Simulation summary

substitutional N on an O site near the amorphous Al2O3/amorphous InGaZnO4 interface, 2.5 Å into the amorphous InGaZnO4 from interface 1 by r²SCAN (remark: one site in one model; the glass itself may hold the carrier; a nearby site is lower; a lower state of another sort isn't counted; includes a wider rearrangement of the stack; its depth differs with its charge; the same calculation in HSE06 missed its lab check) → Fermi level above the amorphous InGaZnO4 VBM at which charge states +3 and +2 have equal formation energy 0.88 eV
layered hexagonal AlN, held flat, with Si substituted on 6.25% of cation sites and 2.08% of cation sites left vacant for charge compensation, stress-free, one quasi-random Al44Si3N48 cell by r²SCAN (remark: not checked against measurements) → relative energy with respect to the wurtzite phase 227.3 meV per formula unit
gaseous TeF5, name: tellurium pentafluoride by ωB97X-D3(BJ) → net Hirshfeld charge on the Te atom 0.89 e, least positive Hirshfeld partial charge among the fluorine atoms -0.18 e, highest Hirshfeld charge on any F atom -0.15 e, Hirshfeld atomic spin population of tellurium 0.42, lowest Hirshfeld spin population on a single F atom -0.01, max. Hirshfeld spin on any one F atom 0.15
amorphous mixed oxide of indium, gallium and zinc in the atomic proportions 2:1:1, H atom (neighbours Zn at 1.72 Å (which has 3 O), In at 2.14 Å (5 O), In at 2.36 Å (5 O), In at 2.44 Å (5 O); nearest O at 2.62 and 2.69 Å) at an O vacancy holding two H (charge +2; as one H on metal and a hydroxyl; the missing O was bonded to 3 In and 1 Zn; nearest metals Zn at 1.8 Å, In at 2.1 Å, In at 2.4 Å, In at 2.4 Å and Ga at 3.8 Å) by r²SCAN (remark: such values missed their lab check, which had only other elements; a learned potential made the glass) → C_Q (e²qQ/h) of ²H 0.027 MHz, ηQ 0.26
cleavage of the AlH2–vinyl bond upon electron attachment to the isolated molecule to give AlH2 and the C2H3⁻ anion by CCSD(T)//ωB97X-D3(BJ) (remark: not checked against measurements) → 0 K thermochemical limit for the reaction 3.23 eV
amorphous mixed oxide of indium, gallium and zinc in the atomic proportions 1:2:1, Zn atom (neighbours O at 1.94, 1.97, 2.00, 2.17 and 2.35 Å; nearest metal Zn at 2.89 Å; 2.35 Å from the defect) at interstitial H (charge 0; as unbonded H; nearest metals Zn at 2.3 Å, Ga at 2.5 Å, Zn at 2.7 Å, Ga at 2.7 Å and In at 2.7 Å) by r²SCAN (remark: a learned potential made the glass; this form is never the stable one in HSE06) → s-projected atomic spin population (PAW sphere) -0.005 electrons, p-electron spin moment of the atom within its PAW sphere -0.004 electrons, d spin density integrated over the atom's PAW sphere 0.005 electrons
amorphous mixed oxide of indium, gallium and zinc in the atomic proportions 1:3:2, Zn atom (bonded to 4 O at 1.95 to 2.07 Å), defect-free, quenched sample 2 by r2SCAN with semicore states (remark: such values missed their lab check; a learned potential made the glass) → ⁶⁷Zn NQCC (C_Q) 17.8 MHz
pristine am-InGaZnO4 surface, F atom (bonded to 2 Zn of the surface) of reacted F2 (split into F (on Ga and Zn) and F (on Zn)), coverage 0.86 per nm² by PBEsol ΔSCF on r2SCAN+rVV10 geometries (remark: its lab check passed, but had no case like this; one small patch, and a learned potential made the glass; other products may be lower) → BE(F 1s) relative to E_vac of the surface prior to adsorption (single-line experimental calibration) 690.12 eV
Ga2O3 in the amorphous state, O atom (bonded to 3 Ga; 2.71 Å from the defect) at interstitial H (charge +1; as a hydroxyl; nearest metals Ga at 2.5 Å, Ga at 2.6 Å, Ga at 2.6 Å, Ga at 3.2 Å and Ga at 3.3 Å) by LAK on r2SCAN geometries (remark: such values missed their lab check; a learned potential made the glass) → ¹⁷O NMR quadrupolar coupling parameter C_Q 5.75 MHz
HfO2 [Pca21], C migration by the vacancy mechanism, path: the lowest for long-range travel along one line, on O's site, paired with a vacancy of O, charge -2 by r²SCAN (remark: a rival form or path lies close; not checked against measurements) → migration energy Em at ΔV/V0 = -1.5% (hydrostatic) 3.092 eV, migration energy Em at ΔV/V0 = +1.5% (hydrostatic) 2.983 eV, migration barrier Em, uniaxially stressed along [100] to -1% strain 3.092 eV, migration barrier Em, uniaxially stressed along [100] to +1% strain 2.974 eV
V_Si near SiO2/4H-SiC on the polar (0001) and (000-1) faces, 3.8 Å into the 4H-SiC from interface 2, the C face, (000-1), of 4H-SiC against SiO2, at a site bonded to 4 C by HSE06 (remark: one site in one model; the defect moves or rebonds away from this site) → net spin moment, q = +2 0.00 Bohr magnetons, shortest C-C distance across the vacancy in charge state +2 1.52 Å
supported Pt4 cluster on the bare (10-10) facet of ZnO in the wurtzite (B4) structure, unreacted with the surface by HSE06+D3(BJ)//r2SCAN+rVV10 (remark: the same calculation in r2SCAN+rVV10 missed its lab check; rests on an intact structure that is metastable against reacting with the surface; the flat form isn't level) → energy of the heaped or upright form less the flat-lying form -0.21 eV
atomic O adsorbed on Mo(110) precovered with 11.4 O per nm², 1.75 nm² cell by rev-vdW-DF2 (remark: this method missed its lab check on clean surfaces; the layer rearranges into a lower form than its reference) → ΔEf [H2O(g)/H2(g) reference] -1.02 eV
amorphous SiO2 with 4.1 OH per nm², reaction [C2H2N3]* + HfCp(NMe2)3 → NMe2* + [C2H2N3]Hf(C5H5)(NMe2)2 (HfCp(NMe2)3 = (cyclopentadienyl)tris(dimethylamido)hafnium) at a full inhibitor layer of 1,2,4-triazole (bound by triazole + OH* → C2H2N3* + H2O; 3.4 per nm²), less one molecule per cell,, 1.45 nm² cell by r2SCAN+rVV10 (remark: not checked against measurements; one patch of a glass that a learned potential made; the slab has a lower form) → reaction energy from the separated reactants to the separated products -0.73 eV
layered hexagonal (held flat) Al0.67Sc0.33N with Zn on 12.5% of the cation sites and compensating vacancies on 4.17% of the N sites, stress-free, one quasi-random Al26Sc16Zn6N46 cell by r2SCAN+rVV10 → ECN of N 4.4, mean N bond length 2.012 Å
an O vacancy in amorphous Ga-Zn oxide (Ga:Zn = 5:1), mean over sites, Fermi level at the conduction band minimum, against ½O2 by HSE06 (remark: a learned potential made the glass; not checked against measurements) → energy of formation for charge state +2 4.82 eV, energy of formation for charge state 0 3.80 eV
the reaction CH3NHCH* → CH3NHC* + H* on Ru(0001) by r2SCAN+rVV10//rev-vdW-DF2 (remark: not checked against measurements) → ΔrE for separately adsorbed species -0.75 eV
GeSi3 [P-4m2], Pt on Ge's site, an ordered alloy by DD-RSH-CAM (remark: a charge may not be stable; this method missed its lab check) → lowest stable charge state -1 e
bare TiN(100) slab, reaction [C2H3O2]* + MoO2Br2 → Br* + [C2H3O2]MoO2Br* at a full inhibitor layer of acetic acid (bound by AcOH → C2H3O2* + ½ H2; 5.6 per nm²), 1.78 nm² cell, gas at 10 Pa by transition-state theory on r2SCAN+rVV10 (remark: not checked against measurements; from a constrained structure, not a true saddle; the adsorbed precursor is ionized, so this holds only at about one per cell; the constraint may raise the top; with estimated vibrations) → Arrhenius activation energy of the reaction from the adsorbed state at 400 °C 1.23 eV, log10(A / s⁻¹) for the reaction from the adsorbed state at 400 °C 11.1, log10 of the rate constant from the adsorbed state in s⁻¹ at 400 °C 1.9, lg(rf / s⁻¹) per site, reverse reaction excluded, T = 400 °C -5.5
amorphous In-Ga-Zn oxide (In:Ga:Zn = 1:1:2), In atom (bonded to 6 O; 3.99 Å from the defect) at an O vacancy (charge 0; the missing O was bonded to 1 Ga and 3 Zn; nearest metals Ga at 1.4 Å, Zn at 1.7 Å, Zn at 2.0 Å, Zn at 2.2 Å and In at 2.9 Å) by LAK on r2SCAN geometries (remark: such values missed their lab check, which had only other elements; a learned potential made the glass) → ¹¹⁵In quadrupolar coupling constant C_Q -125 MHz
ScRh3 [Pm-3m], (111) top surface, current along [10-1], single crystal with fully diffuse surfaces by r2SCAN + a Boltzmann size-effect model (remark: not checked against measurements; its bulk resistivity comes from a calculation that missed its lab check) → 295 K resistivity of a square nanowire, 5 nm × 5 nm cross-section 29.2 μΩ cm, 295 K resistivity of a square nanowire, 10 nm × 10 nm cross-section 21.7 μΩ cm, 295 K resistivity of a square nanowire, 20 nm × 20 nm cross-section 17.8 μΩ cm
Al(CH3)3Cl(ads) → Al(CH3)3(ads) + Cl(ads) on IrAl(110) with mixed Al/Ir termination by rev-vdW-DF2 (remark: this method puts whole depositions too far uphill; a bond is so stretched that an adsorbate may be little more than its pieces) → ΔrE for separately adsorbed species -0.49 eV
ordered Hf0.5Zr0.5O2 [P2_1], Sb_Hf center, an ordered alloy by r2SCAN with HSE06 band edges (remark: this method missed its lab check on levels) → zero-phonon line (ZPL) for hole capture at q = -1 2.95 eV, Franck–Condon shift for hole capture at charge -1 1.00 eV, mean phonon energy ħω for hole capture at q = -1 64 meV, lower-bound Huang-Rhys factor for capture of a hole by the defect with charge -1 15.6, classical activation barrier to radiationless hole capture at a centre of charge -1 0.96 eV, emission FWHM at 300 K for hole capture in charge state -1 0.65 eV
gaseous ZrCl3(NHMe), name: trichloro(methylamido)zirconium by ωB97X-D3(BJ) → energy of zero-point vibrations 1.568 eV
MoPt [Pmma], axes b < a < c by PBEsol → a-axis length 4.454 Å, unit-cell edge length b 2.719 Å, lattice constant c 4.914 Å [measured: a = 4.475, b = 2.729, c = 4.914 Å (on the paper's own axes)]
Sr3In11 [Immm], r2SCAN structure, axes a < b < c by r2SCAN + SOC → Sharvin conductance per unit area through the (111) plane 0.354 ×10¹⁵ S/m²
C* on Ir(111), 1.7 C atoms/nm², most stable site by rev-vdW-DF2 → vertical offset of C above the highest atoms of the clean substrate 1.07 Å, minimum C–Ir interatomic distance 1.95 Å, partial charge on C from Bader analysis -0.40 e
gas-phase dissociative ionization e⁻ + InMe2(SiH3) → InMe(SiH3)⁺ + CH3 + 2 e⁻ by CCSD(T)//ωB97X-D3(BJ) (remark: not checked against measurements) → 0 K thermochemical limit for the reaction 8.59 eV
gas-phase dissociative electron attachment e⁻ + SiH2(NHMe2) → SiH2⁻ + HNMe2 by CCSD(T)//ωB97X-D3(BJ) (remark: not checked against measurements) → 0 K thermochemical limit for the reaction 0.35 eV
Ti [P6_3/mmc], one oxygen atom captured by a single vacancy, O next to 5 Ti, including the vacancy's formation, O taken from H2O with release of H2 by r2SCAN+rVV10 on rescaled r2SCAN geometries (remark: not checked against measurements; a site further from the vacancy may bind it more) → E_sol (no ZPE) -1.24 eV, ΔE_sol (with r2SCAN ZPE correction) -1.47 eV
the reaction HCOO* → HCO* + O* on W(110) by rev-vdW-DF2 (remark: this method missed its lab check; the saddle has no imaginary mode on a rigid slab; the saddle is mainly another motion than the bond's breaking) → activation energy from the adsorbed reactant 0.19 eV
4H-SiC [P63mc], interstitial B, 4H polytype, charge +2, spin 1/2, about C3v symmetry, nucleus: B with 3 C at 1.66 to 1.67 Å and 3 Si at 2.15 Å, part of the defect and with the most spin by PBEsol on HSE06 geometries → isotropic hyperfine parameter a for ¹¹B 207 MHz, dipolar hyperfine coupling T of ¹¹B (A∥ = a_iso + 2T) 24.6 MHz, nuclear quadrupole coupling constant of ¹¹B -0.32 MHz, Voronoi spin population of the atom 0.370 electrons